Computed values

Cu3NbTe2Se2 (space group Cmm2) | r2SCAN+rVV10 | ρ 6.05 g/cm^3 | signed distance to the hull of all other phases (positive above) 2 meV per atom | cohesive energy 4.15 eV/atom
BiSb3S6 (space group #11) | AMSET without the carriers' screening of phonons (r2SCAN's bands fitted to HSE06's, with spin-orbit coupling) | μe (AMSET, 900 K) 6 cm² V⁻¹ s⁻¹ | n-type PF_max at 900 K calculated with AMSET 2.9 μW/(cm K²) | Seebeck coefficient calculated with AMSET at 900 K and an electron concentration of 10¹⁹ cm⁻³ -365 μV K⁻¹ | maximum figure of merit zT under electron doping at 900 K using an assumed lattice thermal conductivity 0.23 | AMSET electron mobility along the second-best axis at 900 K 5 cm² V⁻¹ s⁻¹ | electron POP scattering rate at 900 K (undoped crystal) 409.2 per ps
Ni7Al (space group Fm-3m), (110) surface | r2SCAN meta-GGA | specific surface energy 2.43 J/m2
Na7Tl (space group #225) | isotropic Eliashberg theory in r2SCAN | superconducting critical temperature Tc from the isotropic Eliashberg equations 0.0 K
TaGe2 (space group P6222) | r2SCAN meta-GGA | atomic volume 16.0 Å3/atom [measured: volume = 15.79 Å³/atom (diffraction)]
CaPdPb (space group #189) | r2SCAN meta-GGA | bandwidth of hyperbolic dispersion 0.00 eV | C* 11 | L* 82 | CIELAB red–green component -6 | b* 9 | minimum plasma frequency over polarization directions 3.35 eV
Sc4NiAu3 (space group #123) | Meep, on r2SCAN | extinction ratio of the wire grid at 365 nm 21.9 dB | WGP transmission T (λ = 365 nm) 67 %
Ba3ThSe7 (space group #44) | r2SCAN+rVV10 | ρ 5.73 g/cm^3 | signed distance to the hull of all other phases (positive above) -8 meV per atom | cohesive energy 4.82 eV/atom
ScCrTeO6 (space group #163) | r2SCAN+U | elastic shear modulus 97 GPa | Young's modulus 246 GPa
ordered Ga0.5Al0.5Sb (space group #122) | HSEsol | net spin moment 0.00 μB per atom
CaGaGe (space group P63/mmc) | DFT (PBEsol) | net spin moment 0.00 μB per atom
K2PdSe2 (space group #71) | r2SCAN+rVV10 | atomic volume 26.4 Å3/atom
TiVC (space group #122) | r2SCAN meta-GGA | calculated band gap 0.00 eV
PbAl4O8 (space group #12) | HSE06 hybrid DFT | κL along a at 300 K (HSE06, BTE) 10.26 W/(m·K) | bb component of the lattice thermal conductivity tensor at 300 K (BTE with HSE06 force constants) 21.96 W/(m·K) | lattice part of the thermal conductivity parallel to c at 300 K (Boltzmann transport theory, HSE06 hybrid DFT) 11.67 W/(m·K) | HSE06 BTE mean free path Λ50 at 50% thermal conductivity accumulation at 300 K 52.3 nm | Tr(κL)/3 of the isotope-pure crystal at 300 K from the phonon Boltzmann equation with HSE06 14.49 W/(m·K) | HSE06-BTE ratio of four-phonon to total scattering for heat-conducting modes at T = 300 K 4.3 %
ordered Mg0.5Cd0.5Se (space group #31), temperature: 300, mass of: Cd, mass: 65.4 | Boltzmann equation in r2SCAN+rVV10, with Cd's mass set to 65.4 | share of κ_lat due to interband phonon tunnelling at 300 K (r2SCAN, Boltzmann equation, mass substitution on one element) 1.00 % | Γ_4ph/Γ_total of heat-carrying phonons at 300 K (r2SCAN, BTE, mass of one element changed) 20.0 % | κ-weighted median phonon MFP at 300 K with mass substitution on one element (Boltzmann transport, r2SCAN meta-GGA) 108.8 nm | κL along a at 300 K (BTE, r2SCAN, one element's mass modified) 7.54 W/(m·K) | r2SCAN lattice thermal conductivity κ_lat in the b direction at 300 K from the Boltzmann transport equation with one element's mass altered 6.16 W/(m·K) | c-axis lattice thermal conductivity at 300 K from the Boltzmann transport equation in r2SCAN with the atomic mass of one element altered 6.80 W/(m·K)
Tb4TeS3 (space group P63/mmc) | r2SCAN+rVV10 | formation energy per atom -2.17 eV/atom